First-principles data

At the DFT (r2SCAN) level, ZnSc8Hf3Ti4N16 (space group R3m) shows a shear modulus of 175 GPa and a Young's modulus of 421 GPa.
According to DFT (r2SCAN), CdInPS (space group No. 160) (temperature: 300) has a lattice thermal conductivity in its best direction at 300 K by the Boltzmann equation in r2SCAN of 18.65 W/(m K), a mean lattice thermal conductivity with one isotope of each element at 300 K by the Boltzmann equation in r2SCAN of 19.00 W/(m K), a share of the heat-carrying phonons' scattering that is by four-phonon collisions at 300 K by the Boltzmann equation in r2SCAN of 24.0 %, a free path beyond which half of the heat is carried at 300 K by the Boltzmann equation in r2SCAN of 230.3 nm, a lattice thermal conductivity along a at 300 K by the Boltzmann equation in r2SCAN of 18.65 W/(m K) and a lattice thermal conductivity along b at 300 K by the Boltzmann equation in r2SCAN of 18.65 W/(m K).
According to vdW-DF3-opt2, Ba3Al2Si3 (space group Cmcm) has a net moment of 0.00 μB/atom.
At the DFT (r2SCAN) level, a CuBSe2(110) slab (space group No. 115) shows a surface energy of 0.21 J/m2.
At the DFT (PBEsol) level, KNa2PO4 (space group No. 33) shows a density of 2.66 g/cm³ and an energy above competing phases of -5 meV/atom.
According to hybrid DFT (HSE06), SrLaMnNbO6 (space group No. 7) has a free path beyond which half of the heat is carried at 300 K by the Boltzmann equation in HSE06 of 34.1 nm and a share of the heat-carrying phonons' scattering that is by four-phonon collisions at 300 K by the Boltzmann equation in HSE06 of 6.9 %.
According to Boltzmann equation in r²SCAN, Lu2Si2O7 (space group No. 12) (temperature: 300) has a mean lattice thermal conductivity at 300 K by the Boltzmann equation in r2SCAN of 9.02 W/(m K), a lattice thermal conductivity in r2SCAN at 300 K in the worst direction of 6.90 W/(m K), a ratio of the best direction's lattice thermal conductivity to the worst's at 300 K by the Boltzmann equation in r2SCAN of 1.62, a mean width of the phonons, as a share of their frequency, at 300 K by the Boltzmann equation in r2SCAN of 1.63 % and a share of the lattice thermal conductivity that is tunnelling between modes at 300 K by the Boltzmann equation in r2SCAN of 2.48 %. When it is measured, the thermal conductivity is 4.4 W/(m K) (295 K).
At the DFT (r2SCAN) level, Cs3CuO3 (space group No. 2) shows an energy of formation of -1.15 eV/atom.